DFT results

## Sn2SiO6 (space group P21)
r2SCAN+rVV10 results
volume: 11.8 Å³ per atom

## MnCo3Ge (space group R3m)
r²SCAN results
volume: 11.8 Å³ per atom

## Cu2NiWO5 (space group P-1)
r2SCAN+U results
volume: 11.7 Å³ per atom

## sodium antimonate (NaSbO3) (space group Ima2), non-spin-polarized
r²SCAN results
volume: 17.4 Å³ per atom
measured: NaSbO3 (R-3): volume 12.92 Å³/atom (diffraction)

## Sc2AlN3 (space group Imm2)
r²SCAN results
volume: 11.1 Å³ per atom

## Ni3BiN (space group Cmcm)
r2SCAN+rVV10 results
volume: 14.8 Å³ per atom

## HfRu2Te6 (space group P21/c)
r2SCAN+rVV10 results
volume: 25.3 Å³ per atom

## Al3Si4Sb3 (space group P3)
r2SCAN+rVV10 results
volume: 25.5 Å³ per atom

## Fe4Ge3 (space group C2/m)
r²SCAN results
volume: 13.4 Å³ per atom

## Ca4ZrSi4O14·5H2O (space group P1)
r2SCAN+rVV10 results
volume: 10.0 Å³ per atom

## CrReO4 (space group P2/c)
r2SCAN+U results
volume: 10.0 Å³ per atom
measured: CrReO4 (C2/m): volume 10.23 Å³/atom (diffraction)

## WOsSi3 (space group I4mm)
r²SCAN results
volume: 13.3 Å³ per atom

## AgFe4F14 (space group P21/m)
r2SCAN+U results
volume: 15.1 Å³ per atom

## BeCrN2 (space group R3m)
GGA-PBEsol results
volume: 7.5 Å³ per atom

## In2AlN2 (space group I-4m2)
r²SCAN results
volume: 15.2 Å³ per atom

## ScNbVMn3 (space group P63mc)
r²SCAN results
volume: 15.2 Å³ per atom

## CaMg5Bi3 (space group P2/m)
r²SCAN results
volume: 28.5 Å³ per atom

## ScIrH3 (space group P-3m1)
r²SCAN results
volume: 9.9 Å³ per atom

## NaSi2N3 (space group Cmc21)
r²SCAN results
volume: 10.5 Å³ per atom
measured: volume 10.59 Å³/atom (293 K, diffraction)

## La5AsP3 (space group Cm)
HSE06 results
volume: 30.5 Å³ per atom

## alumina (Al2O3) (space group P21/c)
r²SCAN results
volume: 9.7 Å³ per atom
measured: Al2O3 (R-3c): volume 8.50 Å³/atom (diffraction)

## Mg2(CH2O2N)(BO3) (space group Ama2)
r2SCAN+rVV10 results
volume: 13.1 Å³ per atom

## Sc2Mg3Co3 (space group R-3m)
r²SCAN results
volume: 17.7 Å³ per atom

## Ag3Fe3Sc2O3F12 (space group R32)
r²SCAN results
volume: 14.3 Å³ per atom